ordered Sn₀.₂₅Si₀.₇₅O₂ (C2/m), uniaxial [010] strain of -3%, laterally clamped / rigid-ion Morse (force field) / E(ε) − E(0): 14.15 meV/atom / stress along the uniaxial loading direction (positive for tension): -17.35 GPa
PtS₂ (platinum(IV) sulfide) (P3̄m1), uniaxial [11̄00] strain of +1.6%, laterally clamped / PET-MAD-S 1.6+D3(BJ) (machine-learned potential) (remark: doubtful: it relaxed to a cell whose proportions differ from the given one's by over 8%; without LO-TO splitting) / highest phonon wavenumber at q = 0 (without LO–TO splitting): 346 cm⁻¹ [expt.: PtS2 (P-3m1): highest zone-centre phonon 343 cm⁻¹ (film, Raman)]
AlFe₂Mn (I4/mmm), +2% isotropic strain within the (100) plane / GGA-PBEsol / calculated Eg: 0.00 eV
AlInZnS₄ (I4̄) / LDA / density: 3.811 g cm⁻³ / ⟨dNN⟩: 2.290 angstrom / lattice parameter along the a axis: 5.202 angstrom / lattice constant c: 10.80 angstrom / average distance from the In site to its 4 nearest neighbors: 2.444 angstrom
cubic perovskite HgCsCl₃ / PW91 / formation energy: -1.47 eV atom⁻¹
ordered HgS₀.₂₅Se₀.₇₅ (Cm) / MACE-MPA-0 (machine-learned potential) / lowest Γ-point phonon frequency excluding acoustic modes (imaginary reported as negative): 19.25 cm⁻¹
ordered W₀.₅Mo₀.₅Se₁.₇₅Te₀.₂₅ (P3m1), -4.5% isotropic strain within the (0001) plane / HSE06@PBE / calculated Eg: 0.82 eV
Ti₂PdMnO₆ (R3) / GGA-PBEsol / maximum spin magnetic moment on a single atom: 4.004 Bohr magnetons
InBN₂ (C2/m) / rVV10 / density: 5.450 g cm⁻³ / ⟨dNN⟩: 1.632 angstrom / lattice parameter along the a axis: 12.69 angstrom / cell parameter along the b axis: 2.823 angstrom / lattice constant c: 5.635 angstrom / β (conventional cell): 112.0 °
InBiSnTe₄, isolated sheet, biaxial strain ε∥ = -0.75% / HSE06@PBE (remark: doubtful: the step to a band edge, which was taken from another method's bands, may not hold here) / calculated Eg: 0.51 eV
ordered In₀.₅Al₀.₅As₀.₅Sb₀.₅ (Pmm2), lattice fixed to that of InGaAsSb / GGA-PBE / arithmetic mean of the Voigt and Reuss shear moduli: 26.90 GPa / aggregate Young's modulus Y (VRH): 67.70 GPa
HgPbSe₂, isolated sheet, biaxial strain ε∥ = +1.5% / LDA (remark: doubtful) / ionization potential: 5.96 eV